DFT results

We ran PET-MAD-S 1.6 (machine-learned potential) on ScInN2 [C2/m, monoclinic] ((001) plane strained biaxially by -2.25%) and found that its atomic volume is 11.6 Å^3/atom.

When LaLi [Pm-3m, cubic] is calculated with vdW-DF-C09, the atomic volume is 27.7 Å^3/atom.

We ran rigid-ion Morse (force field) on LiFeTiO4 [C2] and found that its atomic volume is 9.8 Å^3/atom.

When Ag2In2AsF [P4mm, tetragonal] (external pressure of 10 GPa) is calculated with r²SCAN, the atomic volume is 17.8 Å^3/atom.

We ran rigid-ion Morse (force field) on MgZn3O4 [Cm, monoclinic] (+0.5% axial strain in the [001] direction) and found that its atomic volume is 11.7 Å^3/atom.

When alpha-Al is calculated with EAM (force field), the atomic volume is 16.4 Å^3/atom. As measured, it has a volume of 16.60 Å³/atom (diffraction).

When Sn2GeSi5 [R3m, rhombohedral] ((100) plane strained biaxially by +1%) is calculated with GFN1-xTB (tight binding), the atomic volume is 24.8 Å^3/atom.

We ran r²SCAN on Ru4GeSi3 [R3] and found that its atomic volume is 13.4 Å^3/atom.

We ran PET-OMAD-S (machine-learned potential) on Hf2TiN3 [P-3m1, trigonal] ((0001) plane strained biaxially by +1.5%) and found that its atomic volume is 10.9 Å^3/atom.

When 2H-Si ((0001) plane strained biaxially by +1.2%) is calculated with LDA, the atomic volume is 20.1 Å^3/atom. When unstrained Si (Fd-3m) is measured, the volume is 20.02 Å³/atom (298 K, diffraction).

When CdZn5S5Se [P3m1] is calculated with PBE, the atomic volume is 21.6 Å^3/atom.

When V6AgO15 [Cm, monoclinic] is calculated with PBE+U, the atomic volume is 12.6 Å^3/atom.

When paraelectric LiNbO3 [R-3c, rhombohedral] is calculated with r²SCAN, the atomic volume is 10.6 Å^3/atom. As measured, LiNbO3 (R-3c) has a volume of 10.29 Å³/atom (diffraction).

We ran PBEsol on elpasolite Cs2LiYCl6 [Fm-3m, cubic] (external pressure of 1.5 GPa) and found that its atomic volume is 26.3 Å^3/atom. In experiments on Cs2LiYCl6 (Fm-3m) at ambient pressure, the volume is 28.82 Å³/atom (diffraction).

When rock-salt GaN is calculated with PET-MAD-S 1.6+D3(BJ) (machine-learned potential), the atomic volume is 9.3 Å^3/atom. When GaN (P63mc) is measured, the volume is 11.52 Å³/atom (diffraction).

When MgPb2TeO6 [P4/mmm, tetragonal] (P4/mmm ordering, 33% unlike pairs) is calculated with PET-OMat-S (machine-learned potential), the atomic volume is 13.5 Å^3/atom. Measurements on MgPb2TeO6 (Fm-3m) find a volume of 12.72 Å³/atom (diffraction).

When SnGe2Si3N8 [Pm, monoclinic] is calculated with PBEsol, the atomic volume is 11.9 Å^3/atom.

We ran rigid-ion Morse (force field) on Sr2CaTi2O7 [I4mm, tetragonal] (+0.75% axial strain in the [001] direction) and found that its atomic volume is 12.8 Å^3/atom.

When Ba2SnMnO6 [P4/mmm, tetragonal] is calculated with PBE (remark: not the ground state), the atomic volume is 13.4 Å^3/atom.

We ran PBE+U on LiCuMnO3 [C2/m, monoclinic] and found that its atomic volume is 9.7 Å^3/atom.

We ran PBEsol on ScGa3O6 [Cm, monoclinic] (remark: doubtful) and found that its atomic volume is 10.5 Å^3/atom.

When Sn2Si2CGe3 [R3m] (at 1 GPa) is calculated with PET-OMat-S (machine-learned potential), the atomic volume is 22.2 Å^3/atom.

When FeCoPdIr [Pmmm, orthorhombic] is calculated with SevenNet-0 (machine-learned potential), the atomic volume is 13.1 Å^3/atom.

When CoNiGeSi [P21] (+2.4% uniaxial strain along [100]) is calculated with PET-OMat-S (machine-learned potential), the atomic volume is 12.0 Å^3/atom.

We ran PET-OMat-S (machine-learned potential) on HfSn2 [P6222] (-1.2% biaxial strain in the (0001) plane) and found that its atomic volume is 22.4 Å^3/atom.

When cubic WC is calculated with PBE, the atomic volume is 10.5 Å^3/atom. Experiment gives WC (P-6m2) a volume of 10.32 Å³/atom (diffraction).

We ran PET-OMAD-S (machine-learned potential) on defect chalcopyrite CdIn2Se4 [I-4, tetragonal] ((100) plane strained biaxially by +1.2%) and found that its atomic volume is 28.5 Å^3/atom.

We ran PET-OMat-S (machine-learned potential) on Cr4VN5 [R-3m, rhombohedral] and found that its atomic volume is 8.8 Å^3/atom.

When Hf2ZrSe6 [P-3m1, trigonal] ((0001) plane strained biaxially by -3%) is calculated with PET-OMAD-S+D3(BJ) (machine-learned potential), the atomic volume is 21.5 Å^3/atom.

When Mn2FePtNi4 [Pmm2, orthorhombic] ((010) plane strained biaxially by -3%) is calculated with PBEsol, the atomic volume is 11.2 Å^3/atom.

We ran PBE on NiGaZn2 [P4/mmm, tetragonal] ((001) plane strained biaxially by +1%) and found that its atomic volume is 14.5 Å^3/atom.

When SiO2 [P6_322, hexagonal] is calculated with PBEsol, the atomic volume is 16.0 Å^3/atom. In experiments on SiO2 (P3121), the volume is 12.58 Å³/atom (diffraction).